Simulation summary

Task: estimate the BKS (force field) result for β-cristobalite SiO2 (I-42d) (-0.5% biaxial strain in the (001) plane).
Answer: mean atomic volume 16.8 Å³ per atom
Experimentally, unstrained SiO2 (P3221) has a volume of 12.54 Å³/atom (diffraction).

Task: estimate the DFT (LDA) result for AlScBN₃ (P3m1, No. 156) (remark: doubtful).
Answer: average electron effective mass 2.26 mₑ

Task: estimate the DFT (LDA) result for HgSiN₂ (P6̄m2, No. 187) (remark: without LO-TO splitting).
Answer: highest Γ-point phonon frequency 649 cm⁻¹

Q: What does DFT-PBE give for ZrNiK₂O₄ (F4̄3m, No. 216)?
A: The mean atomic volume is 21.8 Å³ per atom.

Task: estimate the DFT-PBEsol result for Ni₄Pd₈PtCo₃ (R3m, No. 160) (P = 16 GPa).
Answer: net magnetic moment μ 0.67 μB/atom

Task: estimate the DFT-PBE result for PdCuSn8 (C222) (+1.2% uniaxial strain along [100]) (remark: doubtful).
Answer: strain-induced change in total energy 0.404 meV/atom

Q: What does WC give for Al₂CoMo (P4/mmm, No. 123)?
A: The mean Fermi speed is 3.979 10⁵ m/s.

Q: What does DFT-PBEsol give for VScSi₂ (Pmc2₁, No. 26) (+3% uniaxial deformation along [001])?
A: The length of lattice vector a is 3.607 Å, the unit-cell edge length b is 5.000 Å, the c-axis length is 6.747 Å, the density is 4.151 g/cm³, the mean nearest-neighbour (NN) spacing is 2.479 Å and the minimum first-shell distance around V is 2.598 Å.

Q: What does DFT-PBEsol give for KNbSe3 (R3m) (remark: without LO-TO splitting)?
A: The highest Γ-point phonon frequency is 243 cm⁻¹.

Q: What does DFT-PBEsol give for SnCsIBr₂ perovskite (P4/mmm, No. 123) (-1% uniaxial deformation along [110])?
A: The strain-induced change in total energy is 0.308 meV/atom and the longitudinal stress in uniaxial tension (+) or compression (−) is -0.211 GPa.

Task: estimate the DFT-PBE result for In₃AlCd₂O₈ (R3̄m, No. 166) (ε_biax = +3.6% in the (0001) plane).
Answer: mean in-plane stress σ∥ (positive = tensile) 8.105 GPa

Task: estimate the HSE06@PBE result for m-zirconia.
Answer: computed smallest direct gap 5.628 eV
When it is measured, the smallest direct gap is 5.3 eV (monoclinic, electron energy loss spectroscopy).

Task: estimate the HSE06@PBE result for ZrCaO₂I₂ (P4mm, No. 99).
Answer: computed VBM–CBM gap 2.10 eV

Task: estimate the DFT-PBEsol result for AlInPAs (Pmm2, No. 25) (ε_biax = -3% in the (001) plane) (remark: without LO-TO splitting).
Answer: highest Γ-point phonon frequency 416 cm⁻¹

Q: What does HSEsol give for a two-dimensional (2D) nanosheet of cadmium iodide (isotropic in-plane strain of +1%)?
A: The electron affinity is 3.59 eV.

Task: estimate the rigid-ion Morse (force field) result for rock-salt zinc oxide (Fm3̄m, No. 225) (ε_biax = -1% in the (111) plane).
Answer: mean atomic volume 8.9 Å³ per atom
In the lab, unstrained ZnO (P63mc) shows a volume of 11.90 Å³/atom (298 K, diffraction).

Task: estimate the DFT-r2SCAN result for FeSnGe (Ima2, No. 46) (without spin polarization) (remark: doubtful: it includes the strain energy of another functional's geometry).
Answer: relative energy vs. the run started from ferromagnetic order 560.7 meV per Fe atom

Task: estimate the DFT-PBE result for Ru₃TaTi₂Ge₃ (Amm2, No. 38).
Answer: density 9.604 g/cm³, mean nearest-neighbour (NN) spacing 2.549 Å, length of lattice vector a 3.719 Å, unit-cell edge length b 11.32 Å, c-axis length 6.556 Å and mean first-shell distance at the Ru site 2.742 Å

Task: estimate the DFT-PBE result for BST50 (R3m, No. 160) (ε_biax = -1.6% in the (0001) plane).
Answer: εzz (z normal to the (0001) plane) 0.614 %

Task: estimate the r2SCAN+rVV10 result for SnGeO2 (P4/nmm) (+1.5% biaxial strain in the (001) plane).
Answer: strain-induced change in total energy 4.401 meV/atom and mean in-plane stress σ∥ (positive = tensile) 3.221 GPa

Task: estimate the DFT-r2SCAN result for NbTaN₂ (P6̄m2, No. 187) (ε_biax = -3.6% in the (0001) plane).
Answer: electronic DOS in a window of about ±0.2 eV centered on the Fermi energy 0.040 states/eV per atom

Q: What does MACE-MPA-0 (machine-learned potential) give for Hg₅CdTe₆ (P31m, No. 157)?
A: The mean atomic volume is 37.0 Å³ per atom.

Task: estimate the DFT (LDA) result for SnSiC₂ (P6̄m2, No. 187).
Answer: ΔHf 1.10 eV/atom

Task: estimate the DFT-PBE result for B2AsSb (P3m1) (-0.8% biaxial strain in the (0001) plane).
Answer: lowest zone-centre optic mode frequency (negative when imaginary) 108.3 cm⁻¹